{"compound": "SnSi3CGe3", "space_group": "Cm", "system": "+0.75% uniaxial strain along [010]", "method": "PBE", "lattice constant a [angstrom]": 12.73, "b [angstrom]": 3.818, "length of lattice vector c [angstrom]": 6.773, "density [g/cm³]": 4.436, "⟨dNN⟩ [angstrom]": 2.222, "shortest Sn–neighbor distance in the first coordination shell [angstrom]": 2.262}
{"compound": "Bi₂Mg₂Ca", "space_group": "P-3m1", "method": "r2SCAN", "lattice constant a [angstrom]": 4.745, "length of lattice vector c [angstrom]": 7.706, "density [g/cm³]": 5.600, "⟨dNN⟩ [angstrom]": 2.995, "experimental value": "a = 4.733, c = 7.678 Å (CaAl2Si2 type, trigonal, 300 K, neutron powder diffraction), density 5.8 g/cm³ (Al2CaSi2 type, direct density measurement)"}